orthorhombic Cl1 I1 Sn1 in Pnma, -0.5% uniaxial strain along [010]
functional: HSE06@PBE
theoretical bandgap: 3.13 eV

tetragonal Ag2 Li1 Sb1 Te4 in I-42m
functional: BEEF-vdW
E_f: -0.19 eV atom⁻¹

orthorhombic Al4 Pt2 Ti1 W1 in Pmm2
functional: EAM (force field)
remark: without LO-TO splitting
highest optical phonon frequency at Γ: 296 cm⁻¹

monoclinic C1 Mn2 N2 O2 in C2/m
functional: rev-vdW-DF2
lattice parameter along the a axis: 5.101 Å
unit cell dimension b: 3.098 Å
unit-cell parameter c: 9.064 Å
mass per unit volume: 4.217 g/cm^3
mean nearest-neighbor separation: 1.593 Å
β (conventional cell): 90.63 degrees

triclinic C6H4ClN3 in P-1
functional: r²SCAN+D3(BJ)
mean atomic volume: 10.4 A^3/atom
experiment: volume 10.63 Å³/atom (100 K, diffraction)

NaAuO2 in Cmcm, +3% uniaxial strain along [010]
functional: HSE06@PBE
theoretical lowest direct bandgap: 3.422 eV

rhombohedral C1 O1 Sc1 Y1 in R-3m
functional: SevenNet-0 (machine-learned potential)
G_Hill: 56.10 GPa
polycrystalline Young's modulus (Hill): 148.3 GPa
second-order elastic constant C11: 223.7 GPa
second-order elastic constant C12: 100.6 GPa
second-order elastic constant C13: 96.67 GPa
second-order elastic constant C33: 210.7 GPa

trigonal ordered In0.125Ga0.875Se0.875S0.125 in P3m1
functional: PBEsol+D3
average electron effective mass: 0.12 m_0